DFT results

At the PBEsol level, tetragonal HfZrO₄ (hafnium zirconate) (P-4m2) (+0.5% isotropic strain within the (001) plane) (remark: without LO-TO splitting) shows a highest phonon wavenumber at q = 0 (without LO–TO splitting) of 649 cm⁻¹.

According to PET-MAD-S 1.6 (machine-learned potential), rhombohedral In₄GaP₅ (R3m) (remark: without LO-TO splitting) has a highest phonon wavenumber at q = 0 (without LO–TO splitting) of 364 cm⁻¹.

According to SevenNet-0 (machine-learned potential), tetragonal Sn₂SSe (P4/mmm) (-1.6% uniaxial deformation along [100]) (remark: without LO-TO splitting) has a highest phonon wavenumber at q = 0 (without LO–TO splitting) of 69 cm⁻¹.

At the LDA level, WZ indium monoarsenide (-1% isotropic strain within the (11-20) plane) (remark: without LO-TO splitting) shows a highest phonon wavenumber at q = 0 (without LO–TO splitting) of 223 cm⁻¹. In the lab, InAs (P63mc) shows a highest zone-centre phonon of 217.2 cm⁻¹ (nanostructure, 78 K, Raman scattering).

According to PET-OMat-S+D3(BJ) (machine-learned potential), wurtzite zinc monoxide (+0.75% uniaxial deformation along [11-20]) (remark: without LO-TO splitting) has a highest phonon wavenumber at q = 0 (without LO–TO splitting) of 528 cm⁻¹. When ZnO (P63mc) is measured, the highest zone-centre phonon is 552 cm⁻¹ (the silent B1 mode, at 10 K, by inelastic neutron scattering, on a single crystal).

According to PET-OMAD-S (machine-learned potential), rhombohedral Ge₄S₃Se (R-3m) (remark: without LO-TO splitting) has a highest phonon wavenumber at q = 0 (without LO–TO splitting) of 249 cm⁻¹.

At the MACE-MPA-0+D3(BJ) (machine-learned potential) level, In3AlO6 (Cm) (remark: without LO-TO splitting) shows a highest phonon wavenumber at q = 0 (without LO–TO splitting) of 689 cm⁻¹.

According to PBEsol, zabuyelite (dilithium carbonate) (C2/c) (under biaxial strain of +2.4% in the (001) plane, other dimensions fixed) (remark: without LO-TO splitting) has a highest phonon wavenumber at q = 0 (without LO–TO splitting) of 1452 cm⁻¹. Experimentally, unstrained Li2CO3 (C2/c) has a highest zone-centre phonon of 1468 cm⁻¹ (powder, ATR infrared spectroscopy).